BeCdSSe (P3m1) by HSE06 → calculated VBM–CBM gap 2.7 eV
SrSiN2 (I-42d) by PBEsol → hole effective mass (harmonic mean over directions) 1.283 m₀, Voigt–Reuss–Hill shear modulus 72.16 GPa, Hill Young's modulus E_H 184.6 GPa, C11 307.7 GPa, C12 73.12 GPa
Al4AsBi3 (R3m) by PBEsol → wavenumber of the lowest-lying optical phonon at the Brillouin zone centre (negative if imaginary) 28.88 cm-1
TlLi2AsS4 (I-42m) by DD-r2SCANH → calculated min. direct gap 2.765 eV
In3Ge (I4/mmm) by PBEsol → mean atomic volume 24 A^3/atom
ordered PbS0.2Se0.6Te0.2 (I4mm), -2.25% strain applied along the [001] axis by PET-OMat-S (machine-learned potential) (remark: without LO-TO splitting) → highest optical phonon frequency at Γ 190 cm-1
ZrMo2O8 (Pmn21), +2% uniaxial strain along [001] by r2SCAN → unit cell dimension a 5.890 Å, lattice parameter b 7.279 Å, lattice parameter c 9.378 Å, theoretical density 3.396 g/cm^3, nearest-neighbor distance averaged over all atoms 1.784 Å, d_min(Mo–first shell) 1.691 Å [expt.: ZrMo2O8 (Pmn21): a = 5.88, b = 7.316, c = 9.139 Å (295 K, time-of-flight neutron powder diffraction, on the paper's own axes); unstrained ZrMo2O8 (monoclinic, C2/c): density 4.771 g/cm³ (powder, X-ray density, X-ray diffraction)]
MoCoMn2O6 (R3) by PBEsol (remark: doubtful) → largest atomic spin magnetic moment 2.158 Bohr magnetons
VSe2 (P63mc) by rVV10 → wavenumber of the lowest-lying optical phonon at the Brillouin zone centre (negative if imaginary) 23.73 cm-1
InFe2Mn (Fm-3m) by LDA → density of states within about 0.2 eV of the Fermi energy 0.644 states/eV per atom, mean magnitude of the group velocity on the Fermi surface 1.644 10⁵ m/s, spin polarization near E_F 76.51 %, largest atomic spin magnetic moment 2.508 Bohr magnetons
Ag4SiGeS6 (Cm) by SCAN+rVV10 (remark: doubtful: it includes the strain energy of another functional's geometry) → E_form -0.4 eV per atom
Ba3As2P4N8O6 (P-1), +1.2% strain applied along the [001] axis by PBEsol → calculated VBM–CBM gap 3.6 eV
Ag3Ni (I4/mmm) by r2SCAN → mean atomic volume 15 A^3/atom
Al3Ni2 (Immm), -1% biaxial strain in the (100) plane by r2SCAN+rVV10 → mean atomic volume 13 A^3/atom
SrRuTeO6 (P312), at 5 GPa by PBEsol → mean atomic volume 13 A^3/atom
V2ScLuO8 (I-4m2) by HSE06 → mean atomic volume 12 A^3/atom
AlScPAs (R3m), (11-20) in-plane biaxial strain of +1%, no out-of-plane cell relaxation by PBEsol → total (electronic + ionic) dielectric constant 13
PdPtRuV (Pmmm), in the TaRuPtPd lattice by r2SCAN → density of states within about 0.2 eV of the Fermi energy 0.996 states/eV per atom, mean magnitude of the group velocity on the Fermi surface 2.926 10⁵ m/s
CdRh5 (P4/mmm), -1.2% strain applied along the [110] axis by HSEsol → calculated VBM–CBM gap 0.0 eV
Ir6Lu2YCa3 (Cmmm) by vdW-DF-cx (remark: doubtful: it includes the strain energy of another functional's geometry) → E_form -0.5 eV per atom
ordered Ge0.5Si0.5C (P-6m2) by HSE06+D3(BJ) → calculated VBM–CBM gap 2.1 eV
CuKSe (Cmcm) by HSE06 → calculated VBM–CBM gap 2.6 eV
ordered Sc0.5Ga0.5N (Pmn21) by HSEsol → calculated min. direct gap 3.720 eV
B2PSb (R3m) by r2SCAN (remark: without LO-TO splitting) → highest optical phonon frequency at Γ 768 cm-1